Simulation summary

* delafossite copper indium oxide in R-3m, no. 166, +2.25% biaxial strain in the (0001) plane, other dimensions held: GGA-PBE (remark: without LO-TO splitting) maximum zone-center phonon frequency (no LO-TO splitting) 596 cm⁻¹ [lab value: unstrained CuInO2 (3-layer polytype, R-3m): highest zone-centre phonon 678 cm⁻¹ (powder, Raman)]